* NaCu2VO4 [Pmn21]: r²SCAN+U density 4.41 g/cm³, energy above competing phases 43 meV/atom
* CsTl3Br4 [Pm-3m]: DFT-HSE06 theoretical band gap 2.98 eV
* La4Ni3O10 [Cmce]: DFT-r2SCAN volume 12.2 Å³/atom; vs lab value: volume = 12.16 Å³/atom (diffraction)
* NaIn4Se5 [I4/m]: DFT-r2SCAN density 5.96 g/cm³, energy above competing phases 85 meV/atom, cohesive energy 3.06 eV/atom, states at Fermi level 0.31 per eV per atom
* SrAuAl4 [Cmcm]: DFT-r2SCAN net magnetic moment 0.00 μB/atom
* Ta2CuC [P63/mmc]: DFT-PBEsol net magnetic moment 0.00 μB/atom
* Li3Cu2Zn4 (01-13) [P-3m1]: DFT-r2SCAN work function 3.98 eV
* SrPbHf2O6 [Pmn21]: DFT-r2SCAN shear modulus 85 GPa, Young's modulus 215 GPa
* BiSbTeSe2 [R3m]: DFT-r2SCAN net magnetic moment 0.00 μB/atom
* Cd3MnO4 [Cmmm]: r²SCAN+U, harmonic mean phonon frequency by r2SCAN+U 232 cm⁻¹, zero-point energy by r2SCAN+U 43.1 meV per atom, top of the phonon spectrum by r2SCAN+U 502 cm⁻¹, root-mean-square displacement of O along one axis at 0 K by r2SCAN+U 0.0611 Å, mean force constant of O by r2SCAN+U 105 N/m, root-mean-square displacement of O along one axis at 298 K by r2SCAN+U 0.097 Å
* SrCdOS [P63mc]: DFT-r2SCAN net magnetic moment 0.00 μB/atom
* PdPtS2 [Pmmm], temperature: 300, mass of: S, mass: 79.0: Boltzmann equation in r²SCAN, with S's mass set to 79 mean lattice thermal conductivity at 300 K by the Boltzmann equation in r2SCAN, with one element's mass changed 37.19 W/(m K), lattice thermal conductivity in its best direction at 300 K by the Boltzmann equation in r2SCAN, with one element's mass changed 50.05 W/(m K), lattice thermal conductivity in its worst direction at 300 K by the Boltzmann equation in r2SCAN, with one element's mass changed 28.88 W/(m K), ratio of the best direction's lattice thermal conductivity to the worst's at 300 K by the Boltzmann equation in r2SCAN, with one element's mass changed 1.73, mean lattice thermal conductivity with one isotope of each element at 300 K by the Boltzmann equation in r2SCAN, with one element's mass changed 38.27 W/(m K), mean width of the phonons, as a share of their frequency, at 300 K by the Boltzmann equation in r2SCAN, with one element's mass changed 0.40 %
* CsRbCd2MnTe4 [Ima2]: r²SCAN+rVV10 formation energy -0.86 eV/atom
* Re8OsPt [Pm]: DFT-r2SCAN net magnetic moment 0.00 μB/atom
* SrBi4Si3O13 [P63]: DFT-r2SCAN volume 13.9 Å³/atom
* Cd4Sb4AsP3 [C2]: DFT-r2SCAN shear modulus 21 GPa, Young's modulus 54 GPa